Task: estimate the PBE0@PBE result for a sheet of O3I (P-1) (1 layer).
Answer: ionization potential 9.62 eV

Task: estimate the DFT (PBEsol) result for ZrHf2TiN4 (Cm).
Answer: average distance between Ti and its 6 nearest neighbours 2.193 Å and average distance between Hf and its 6 nearest neighbours 2.220 Å

As measured, Rh2O3 (R-3c) has a = 5.127 Å (I, corundum, 298 K) and a density of 8.02 g/cm³ (I, corundum, 298 K, X-ray density).
Task: estimate the DFT (PBEsol) result for rhombohedral Rh2O3 (R-3c, No. 167).
Answer: lattice parameter along the a axis 5.118 Å, c lattice constant 13.84 Å, crystallographic density Dx 8.053 g/cc, avg. NN distance rNN 2.025 Å and smallest interatomic separation 2.025 Å

Task: estimate the PBE0+D3(BJ)-ATM result for tetragonal VHf2NbO8 (I-4, No. 82).
Answer: largest local magnetic moment (spin contribution) 1.520 Bohr magnetons

Task: estimate the rev-vdW-DF2 result for trigonal SnSTe (P3m1, No. 156).
Answer: electronic DOS in a window of about ±0.4 eV centered on the Fermi energy 0.398 states/eV per atom

Q: What does r²SCAN+rVV10 give for a Hg-on-Ga substitution (Hg_Ga) in a sheet of GaAlO3 (1 in 7)?
A: The total magnetic moment per cell is 1 Bohr magnetons and the largest local magnetic moment (spin contribution) is 0.149 Bohr magnetons.

Q: What does DFT-LDA give for a nanosheet of BiP2V3C6 (remark: doubtful: the cell and its end members may not have kept one structure)?
A: The mixing enthalpy ΔH_mix with respect to BiVC2 and PVC2 in the same 2D structure is -85.50 meV per atom.

Q: What does DFT (PBE) give for a (110) slab of cubic Pd2LiBi (Fm-3m, No. 225) (9.1 Å film)?
A: The electronic DOS in a window of about ±0.2 eV centered on the Fermi energy is 0.449 states/eV per atom.

Task: estimate the MACE-MPA-0 (machine-learned potential) result for a (100) slab of orthorhombic PtNi3Al4 (Cmmm, No. 65) (8.7 Å film).
Answer: E_surf 1.93 J/m²

Task: estimate the DFT (PBEsol) result for a neutral Mg-on-Mn antisite in MgMnO3 (R-3) (40-atom cell, from the pure elements).
Answer: formation enthalpy 1.26 eV

Q: What does DFT (PBEsol) give for a nanosheet of As (under +2% of biaxial strain in its plane)?
A: The computed HOMO-LUMO gap is 0.044 eV.

Task: estimate the DFT (PBE) result for a Ge-on-Ni substitution (Ge_Ni) in delafossite AgNiO2 (R-3m, No. 166) (14.3% Ge).
Answer: electronic DOS in a window of about ±0.4 eV centered on the Fermi energy 0.407 states/eV per atom, spin polarization ratio near the Fermi energy 83.91 %, total magnetic moment per cell 6.999 Bohr magnetons and largest local magnetic moment (spin contribution) 0.898 Bohr magnetons

Q: What does DFT (PBE) give for a Ge-on-Al substitution (Ge_Al) (site 1 of 2) in rhombohedral InGaAl2O6 (R3, No. 146) (1 in 8)?
A: The lattice parameter along the a axis is 5.083 Å, the c lattice constant is 13.83 Å, the average distance from the impurity site to the 6 nearest atoms is 1.968 Å and the relative change in mean atomic volume is 1.992 %.

Q: What does HSE06@PBE give for rosiaite-type PbSb2O6?
A: The computed smallest direct gap is 3.534 eV.

Q: What does PET-OMAD-S (machine-learned potential) give for a (10-10) slab of hexagonal ZnS (13.1 Å film)?
A: The E_surf is 0.46 J/m².

Q: What does DFT (PBEsol) give for a (100) slab of orthorhombic HfTiN (Cmmm, No. 65) (3.5 Å film)?
A: The E_surf is 2.30 J/m².

Task: estimate the PBEsol+D3(BJ) result for a neutral Cd-on-Sn antisite (Cd_Sn) in stannite-type Cu2CdSnSe4 (32-atom cell, from the pure elements) (remark: doubtful: it includes the strain energy of another functional's geometry).
Answer: formation enthalpy 0.68 eV

Q: What does DFT-LDA give for a (11-20) slab of trigonal In2AlSb3 (P3m1, No. 156) (6.7 Å film)?
A: The E_surf is 0.58 J/m².

Task: estimate the DFT (PBEsol) result for SiGe (P21/m) (under +2% of biaxial strain in the (001) plane ({110} on the underlying cubic axes)).
Answer: lattice parameter along the a axis 5.644 Å, lattice parameter b 4.002 Å and c lattice constant 7.773 Å

Q: What does DFT (PBEsol) give for a neutral single vacancy (V_Ge) (site 1 of 2) in R8 Ge (32-atom cell, from the pure elements) (remark: doubtful: it includes the strain energy of another functional's geometry)?
A: The formation enthalpy is 1.43 eV.

Q: What does PBE+D3(BJ) give for rhombohedral SiGe5N8 (R-3m, No. 166) (remark: doubtful: it includes the strain energy of another functional's geometry)?
A: The energy relative to the composition-weighted average of Si3N4 and Ge3N4 in their Fd-3m forms is 1.452 meV per atom.

Experiment gives Ti2N (P42/mnm) a = 4.945, c = 3.034 Å (diffraction) and a density of 4.913 g/cm³ (X-ray density).
Task: estimate the DFT (PBE) result for anti-rutile Ti2N.
Answer: lattice parameter along the a axis 4.954 Å, c lattice constant 3.034 Å, crystallographic density Dx 4.895 g/cc, avg. NN distance rNN 2.080 Å and smallest interatomic separation 2.080 Å

Q: What does r2SCAN meta-GGA give for an Al-on-Ge substitution (Al_Ge) (next to 6 Co and 3 Ti) in trigonal Ti3Co3Ge2Si (P3, No. 143) (1 in 6)?
A: The electronic DOS in a window of about ±0.4 eV centered on the Fermi energy is 0.656 states/eV per atom.

Q: What does r2SCAN meta-GGA give for a neutral In vacancy (10-fold site) in InGaSb2 (Cm) (32-atom cell, from the pure elements) (remark: doubtful: it includes the strain energy of another functional's geometry)?
A: The formation enthalpy is 0.46 eV.